DFT results

Cr (space group Fm3̄m) was studied in MACE-MPA-0 (machine-learned potential), where its atomic volume equals 12.1 Å3/atom. Experiment gives it a volume of 12.46 Å³/atom (diffraction).
Within DFT-r2SCAN, Ba₂PBr (space group R3̄m) is found to have a theoretical minimum direct energy gap of 1.508 eV.
Within DFT-HSE06, Fe₈Li₃ZnGe₄ (space group I4/mmm) (remark: doubtful: the cell isn't fully relaxed) is found to have a formation energy of 0.14 eV per atom.
Within DFT-PBEsol, Li₂ZnSiS₂Te₂ (space group C2) (remark: doubtful) is found to have a me* of 0.32 m_e.
Within r2SCAN+D3(BJ), Sn2PtS6 (space group C2/m) (-0.5% biaxial strain in the (001) plane) is found to have an elastic strain energy of 0.348 meV per atom and a mean in-plane normal stress in the tension-positive convention of -0.459 GPa.
La₅Ag₄Sn (space group P4/mmm) (fixed La₅Ag₄Al cell) was studied in DFT-r2SCAN, where its avg. NN distance rNN equals 3.286 angstrom and its mean distance d_avg of the 8 nearest atoms from the Sn site equals 3.367 angstrom.
Cd5ZnS5Se (space group Cm) was studied in PET-OMat-S+D3(BJ) (machine-learned potential), where its formation energy equals -0.68 eV per atom.
Sc2O3 (space group Pbca) was studied in DD-r2SCANH, where its theoretical minimum direct energy gap equals 6.690 eV. In experiments on Sc2O3 (Ia-3), the band gap is 5.7 eV.